Computed values

When trigonal Si5C (space group P3m1, trigonal) (at 6 GPa) is calculated with LDA, the average volume per atom is 15.5 A^3/atom.
We ran r2SCAN on hexagonal lutetium (space group P6_3/mmc, hexagonal) (+1% biaxial strain in the (11-20) plane) and found that its average volume per atom is 29.4 A^3/atom. Experiment gives unstrained Lu (P63/mmc) a volume of 29.69 Å³/atom (diffraction).
When tetragonal tin dioxide (space group I-4, tetragonal) is calculated with HSE06 (remark: without LO-TO splitting), the highest phonon wavenumber at q = 0 (without LO–TO splitting) is 888 cm^-1. Experiment gives SnO2 (rutile (cassiterite), P42/mnm) a highest zone-centre phonon of 773 cm⁻¹ (Raman).
When tetragonal AgZnNO4 (space group I-4, tetragonal) is calculated with MACE-MPA-0 (machine-learned potential), the average volume per atom is 13.2 A^3/atom.
We ran r2SCAN on Na2AcYTe4 (space group P2/m) and found that its ΔEf is -1.62 eV per atom.
When zinc-blende GaP (space group F-43m) is calculated with PBEsol, the max. Γ phonon freq. (computed cell) is 356.8 cm^-1.
When cubic InSnSb (space group F-43m, cubic) is calculated with PBEsol+D3(BJ) (remark: without LO-TO splitting), the highest phonon wavenumber at q = 0 (without LO–TO splitting) is 99 cm^-1.
When cubic HfCo2In (space group Fm-3m, cubic) is calculated with LDA, the mean density of states in a window of roughly ±0.2 eV centred on EF is 0.621 states/eV per atom, the average band velocity magnitude at EF is 3.007 10⁵ m/s, the spin polarization around the Fermi energy is 24.14 % and the maximum site-projected spin moment is 0.512 μ_B.